GeSi3O8 [Immm] was studied in PBEsol, where its volume equals 8 Å³/atom.
NaPF6 (sodium hexafluorophosphate) [Fm-3m, cubic] was studied in PBE, where its Poisson's ratio (Hill average) equals 0.307, its longitudinal speed of sound in a polycrystal equals 4.684 km/s, its transverse speed of sound in a polycrystal equals 2.470 km/s and its elastic Debye temperature equals 331.1 K.
Cu2CdGeO4 [P-3m1] was studied in MACE-MPA-0 (machine-learned potential), where its elastic constant C44 equals 17.23 GPa.
Within GFN1-xTB (tight binding), SnSi6C7 [R3m] (+2% biaxial strain in the (0001) plane) is found to have an electron effective mass of 0.69 m_e.
ordered Sc0.5In0.5N [P4/mmm, tetragonal] (under uniaxial strain of -1% in the [110] direction) was studied in HSEsol, where its computed band gap equals 1.7 eV.
Na2GeO3 (sodium metagermanate) [Cmc2_1, orthorhombic] (fixed Na2SiO3 cell) was studied in HSE06@PBE, where its computed band gap equals 5.1 eV.
Measurements on TaRu (P4/mmm) find a volume of 15.79 Å³/atom (diffraction). Within PBEsol, TaRu [P4/mmm] (started as Cmmm) is found to have a volume of 15 Å³/atom.
Experiment gives unstrained SiO2 (amorphous, fused silica) a band gap of 9.0 eV (298 K). Within HSE06@PBE, beta-cristobalite silicon dioxide [I-42d, tetragonal] ((001) biaxial strain, ε = +1%) is found to have a computed band gap of 7.5 eV.
Sn3Sb4 [P6_3/m, hexagonal] (under 3 GPa) was studied in PBEsol, where its volume equals 25 Å³/atom.
Within PBE, ordered Ba0.5Sr0.5TiO3 [P4/mmm, tetragonal] ((100) biaxial strain, ε = -1.2%) is found to have an electron effective mass of 0.59 m_e.
WTiO4 [P2_1/c, monoclinic] was studied in PBE, where its density equals 7.336 g/cm³, its mean distance to the nearest neighbour equals 1.990 Å, its lattice constant a equals 5.616 Å, its lattice constant b equals 4.799 Å, its lattice constant c equals 5.631 Å and its β of the conventional cell equals 118.1 °.
Within PBE, SrLuAl4Ge4 [P2/m] is found to have a lattice constant a of 6.921 Å, a lattice constant b of 4.264 Å, a lattice constant c of 7.448 Å, a density of 4.994 g/cm³, a mean distance to the nearest neighbour of 2.649 Å and a β of the conventional cell of 90.05 °.
Within GFN1-xTB (tight binding), cubic vanadium monocarbide ((001) biaxial strain, ε = -0.8%) (remark: without LO-TO splitting) is found to have a highest zone-center phonon of 458 cm-1.
A sheet of VS2 (on the lattice of MoS2) was studied in PBEsol, where its work function equals 5.9 eV.
In the lab, HfSiO4 (I41/amd) shows a volume of 10.73 Å³/atom (diffraction). Within PBEsol, scheelite-type hafnium orthosilicate [I4_1/a, tetragonal] is found to have a volume of 10 Å³/atom.
PbNdV2O5 [P4/mmm] was studied in PET-OMat-S (machine-learned potential), where its shear modulus (Hill average) equals 36.89 GPa, its Young's modulus (Hill average) equals 99.97 GPa, its elastic constant C11 equals 198.4 GPa, its elastic constant C12 equals 155.0 GPa, its elastic constant C13 equals 69.79 GPa and its elastic constant C33 equals 125.1 GPa.
Within WC, BaAl4 [I4/mmm, tetragonal] (under 4 GPa) is found to have a density of states within about 0.2 eV of the Fermi level of 0.263 states/eV per atom.
Within PBE, Ga2Al3BN6 [P3m1, trigonal] is found to have a formation energy of -0.9 eV/atom.
Within PET-OMAD-S (machine-learned potential), Ni2InBi [Pmn2_1, orthorhombic] ((010) biaxial strain, ε = +1.5%) is found to have a volume of 17 Å³/atom.
MgZnSn2O6 [R3] (-1.2% biaxial strain in the (0001) plane) was studied in PBEsol, where its lattice constant a equals 5.228 Å, its lattice constant c equals 14.24 Å, its density equals 6.251 g/cm³, its mean distance to the nearest neighbour equals 2.027 Å, its shortest distance from Zn to its first shell of neighbours equals 2.022 Å and its longest distance from Zn to its first shell of neighbours equals 2.022 Å.
A 2D form of ScSbSe2Te (biaxially strained in plane by +2%) was studied in TPSS (remark: doubtful), where its electron affinity equals 4.3 eV.
ordered Mg0.5Cd0.5In0.5Ga1.5O4 [R3m, rhombohedral] was studied in SevenNet-l3i5 (machine-learned potential), where its shear modulus (Hill average) equals 55.61 GPa, its Young's modulus (Hill average) equals 148.5 GPa, its elastic constant C11 equals 231.4 GPa, its elastic constant C12 equals 107.0 GPa, its elastic constant C13 equals 99.41 GPa and its elastic constant C33 equals 276.5 GPa.
Within WC, ZrVMn [Imma, orthorhombic] (under uniaxial strain of +1.5% in the [010] direction) is found to have a density of states within about 0.2 eV of the Fermi level of 0.848 states/eV per atom.
Within rev-vdW-DF2, AgInClBr [Amm2, orthorhombic] (under uniaxial strain of -0.5% in the [100] direction) is found to have a volume of 28 Å³/atom.
RuNi2Ga [Fm-3m, cubic] (under 12 GPa) was studied in PBE, where its density of states within about 0.2 eV of the Fermi level equals 1.367 states/eV per atom, its mean Fermi velocity equals 1.581 10⁵ m/s, its spin polarisation near the Fermi level equals -45.14 % and its largest spin moment on one atom equals 0.552 μB.
ScGaO3 [Pm-3m, cubic] was studied in r²SCAN, where its formation energy equals -2.3 eV/atom.
Within PBE, Ga3AsSb2 [Imm2] (-0.8% uniaxial strain along [100]) (remark: without LO-TO splitting) is found to have a highest zone-center phonon of 239 cm-1.
Within GW (G0W0@PBE), ordered MgS0.5Te0.5 [P3m1, trigonal] ((11-20) biaxial strain, ε = +2.4%) is found to have a computed band gap of 2.4 eV.
ordered PbSi0.5Ge1.5 [P3m1, trigonal] was studied in PBE, where its volume equals 28 Å³/atom.
Within MACE-MPA-0 (machine-learned potential), ordered Zr0.5Ti0.5N [P2/m, monoclinic] (under uniaxial strain of +2.4% in the [001] direction) is found to have a volume of 11 Å³/atom.
In the lab, Cs2MnCl6 (Fm-3m) shows a = 10.17 Å (K2PtCl6 type, X-ray powder diffraction). Cs2MnCl6 [Fm-3m] was studied in PBEsol, where its density equals 3.428 g/cm³, its mean distance to the nearest neighbour equals 2.556 Å, its lattice constant a equals 10.11 Å and its mean distance from the Mn site to its 6 nearest neighbours equals 2.263 Å.
BaZrAg2Sb4 [P4mm] was studied in PET-OMAD-S (machine-learned potential), where its shear modulus (Hill average) equals 26.33 GPa, its Young's modulus (Hill average) equals 68.80 GPa, its elastic constant C11 equals 91.23 GPa, its elastic constant C12 equals 55.05 GPa, its elastic constant C13 equals 43.31 GPa and its elastic constant C33 equals 74.32 GPa.